First-principles data

At the r²SCAN level, PbTiF₆ (Fm-3m) (under uniaxial strain of +3% in the [001] direction) (remark: without LO-TO splitting) shows a highest Γ-point phonon frequency of 623 cm-1.
At the r²SCAN level, BeNa₂I₃Br (Cm) shows a ΔHf of -1.33 eV/atom.
At the MACE-MPA-0 (machine-learned potential) level, BaCu₂Si₂N (I4/mmm) shows a volume per atom of 17.1 Å3/atom.
According to GGA-PBEsol, TiAl₂ (P2₁/m) (remark: doubtful: it relaxed to a cell whose proportions differ from the given one's by over 8%) has an electron-phonon coupling constant λ of 0.421 and a 300 K electron mean free path of 4.757 nm.
According to BEEF-vdW, RuPtCuAl₃ (Amm2) has a volume per atom of 14.3 Å3/atom.
According to r²SCAN+D3(BJ)-ATM, Ba2CdTeO6 (R-3) (+3.6% biaxial strain in the (0001) plane) (remark: without LO-TO splitting) has a highest Γ-point phonon frequency of 682 cm-1. Measurements on unstrained Ba2CdTeO6 (Fm-3m) find a highest zone-centre phonon of 745 cm⁻¹ (powder, Raman).
According to DFT-LDA, InSe (I4/mcm) has a computed band gap Eg of 0.00 eV. When InSe (γ (InSe-I)) is measured, the band gap is 1.27 eV (298 K).
According to HSE, K4ZnSb2 (R-3m) has a ΔHf of -0.50 eV/atom.
At the DFT-LDA level, LiTiNO (Pmmn) shows a computed band gap Eg of 0.97 eV.
At the GGA-PBEsol level, AlPO4 (Cmcm) shows a computed Eg^dir of 5.172 eV.
At the PET-OMAD-S (machine-learned potential) level, SrAgSeCl (P4/nmm) shows a bulk modulus of 44 GPa.
According to r²SCAN+SOC, In₂Al₂NP₃ (Pmm2) (under uniaxial strain of -3% in the [010] direction) has a volume per atom of 19.7 Å3/atom.